With r2SCAN meta-GGA, we obtain for intermetallic NbMoRuCo (space group #216) (+2.4% uniaxial strain along [111]) (remark: doubtful) a strain energy per atom of 6.824 meV atom⁻¹ and a stress along the uniaxial loading direction (positive for tension) of 6.103 GPa.
With DFT-LDA, we obtain for TaMo$_2$O$_8$ (tantalum molybdenum oxide) (space group #164) a density of states within about 0.4 eV of the Fermi energy of 0.279 states/eV per atom.
Calculations on intermetallic La$_2$PtNi$_3$ (space group #166) with HSE06 hybrid DFT yield a lowest zone-center optical phonon frequency (negative if imaginary) of 66.74 cm^-1.
With r2SCAN meta-GGA, we obtain for L10 iron platinum (space group #123) a volume of 13.9 Å^3/atom. In experiments on it, the volume is 13.70 Å³/atom (diffraction).
With r²SCAN+D3(BJ), we obtain for Hf$_3$Se$_4$Te$_2$ (space group #12) (at 0.5 GPa) a volume of 26.8 Å^3/atom.
Calculations on TaNbIr10 (space group C2/m) with DFT (PBEsol) yield a computed E$_g$ of 0.00 eV.
With evGW@r²SCAN, we obtain for SrCuTeF (space group #129) a computed E$_g$ of 2.64 eV.
Calculations on C$_3$H$_3$BrN$_2$O$_3$ (space group #11) with RS-DDH yield a computed E$_g$ of 5.99 eV.
Calculations on Al$_3$InP$_4$S$_{12}$Se$_4$ (space group #1) with DFT-LDA yield a harmonic mean of the directional hole effective masses of 0.934 m₀.
Calculations on CaNiSi2 (space group P63/mmc) (+1% uniaxial strain along [0001]) with DFT (PBEsol) yield a volume of 17.0 Å^3/atom.
Calculations on Y$_4$SnBiS$_2$ (yttrium tin bismuth sulfide) (space group #10) with HSE06 hybrid DFT yield a B$_0$ of 69 GPa.
With PBEsol+SOC, we obtain for CrMoO$_3$ (chromium molybdenum oxide) (space group #167) a density of states within about 0.2 eV of the Fermi energy of 0.832 states/eV per atom, a largest on-site spin moment of 3.362 μB and a highest atom-resolved orbital moment m$_L$ in absolute value of 0.047 μB.